First-principles data

formula  space group  system  functional  remark  result  experiment
ordered HgS0.5Se0.5  R3m, rhombohedral  at the lattice parameters of Cd2SSe  DFT-PBEsol  -  average nearest-neighbor distance 2.545 angstrom; average nearest-neighbor distance at the 4-coordinate Hg site 2.575 angstrom  -
SiGe5N8  I-4  -1% biaxial strain in the (001) plane  PET-OMAD-S (machine-learned potential)  -  energy relative to the unstrained structure 1.708 meV/atom; half-trace of the in-plane stress tensor (compression negative) -2.499 GPa  -
rock-salt PbSe  -  -  HSEsol  -  computed E_g (direct) 0.773 eV  smallest direct gap 0.29 eV (rocksalt, 300 K)
Pb2ZrSnO6  P4mm, tetragonal  -  optB88-vdW  -  average electron effective mass 0.41 m₀  -
Ru3HgC  Pm-3m, cubic  -  DFT-r2SCAN  doubtful  total magnetic moment per atom 0.4 μB per atom  -
Y2HfTiO7  C2/m, monoclinic  ordering with C2/m symmetry, 100% of pairs unlike  DFT-PBE  -  ρ_calc 4.947 g/cc; average nearest-neighbor distance 1.961 angstrom; unit-cell parameter a 11.70 angstrom; cell length b 9.545 angstrom; length of lattice vector c 6.800 angstrom; β angle of the conventional unit cell 114.2 degrees  -
V4CrN5  I4/m, tetragonal  -  DFT-r2SCAN  -  total magnetic moment per atom 0.3 μB per atom  -
LiC  Immm  +1.5% biaxial strain in the (001) plane  DFT-PBEsol  -  energy relative to the unstrained structure 1.366 meV/atom; half-trace of the in-plane stress tensor (compression negative) 1.803 GPa  -
ordered Hf0.5Ti0.5Si  Pmn2_1, orthorhombic  (001)-plane biaxial strain: -2.25%, cell clamped out of plane  PET-OMAD-S (machine-learned potential)  -  energy relative to the unstrained structure 18.28 meV/atom; half-trace of the in-plane stress tensor (compression negative) -8.805 GPa  -
ordered RuGe0.5Si0.5  P2_1, monoclinic  -2.25% strain applied along the [010] axis  WC  -  energy relative to the unstrained structure 4.099 meV/atom; uniaxial stress σ (positive in tension) -4.263 GPa  -
ordered PbS0.75Se0.25  P2/c, monoclinic  -  SevenNet-l3i5 (machine-learned potential)  -  V/N 28 Å3/atom  -
Ag3AsSe3  R3c, rhombohedral  +2.25% biaxial strain parallel to (0001)  mBJ  -  directionally averaged hole effective mass (harmonic mean) 0.490 m₀  -
KRbInAgCl6  F-43m, cubic  -  PBEsol+D3  -  computed band gap 0.9 eV  -
NbNi3  Pmmn, orthorhombic  -1.2% biaxial strain parallel to (010)  vdW-DF-cx  -  V/N 12 Å3/atom  unstrained NbNi3 (Pmmn): volume 12.32 Å³/atom (diffraction)
SrAl2ZrO6  P4/mmm  -  DFT (LDA)  -  computed E_g (direct) 2.278 eV  -
Al2NP  P-6m2, hexagonal  -  rev-vdW-DF2  -  unit-cell parameter a 3.659 angstrom; length of lattice vector c 5.731 angstrom; ρ_calc 2.472 g/cc; average nearest-neighbor distance 2.113 angstrom  -
Sr2HfGeO6  Fm-3m, cubic  -  DFT-r2SCAN  -  lowest q = 0 optical phonon frequency ν_opt (minus sign if imaginary) -77.60 cm⁻¹  -
P4S5  P21/m  -  GLLB-SC  -  computed E_g (direct) 3.725 eV  -
GaAlAsSb  I2_12_12_1, orthorhombic  -  DFT-r2SCAN  -  average electron effective mass 0.14 m₀  -
ordered CuCl0.8Br0.2  I4/mmm, tetragonal  -  DFT-PBEsol  without LO-TO splitting  highest Γ-point phonon frequency 223 cm⁻¹  -
ZnV2O6  C2, monoclinic  pressure: 15 GPa  DFT-r2SCAN  -  computed E_g (direct) 2.410 eV  ZnV2O6 (C2/m) at ambient pressure: smallest direct gap 2.6 eV (powder, diffuse reflectance)
Ti  Im-3m, cubic  -  EAM (force field)  -  V/N 18 Å3/atom  volume 17.68 Å³/atom (298 K, diffraction)
ordered Ge1.5Si1.5N4  R-3m, rhombohedral  -  DFT-PBE  -  directionally averaged hole effective mass (harmonic mean) 0.661 m₀  -
HfTi2N3  P21/m  -  PBE+SOC  -  density of states within about 0.4 eV of the Fermi energy 0.402 states/eV per atom; ΔE relative to the P2/m configuration -7.148 meV/atom  -